Simulation summary

| formula | functional | volume [A^3/atom] | experiment |
|---|---|---|---|
| rutile O₂Ru | DFT (r2SCAN) | 10 | volume 10.45 Å³/atom (diffraction) |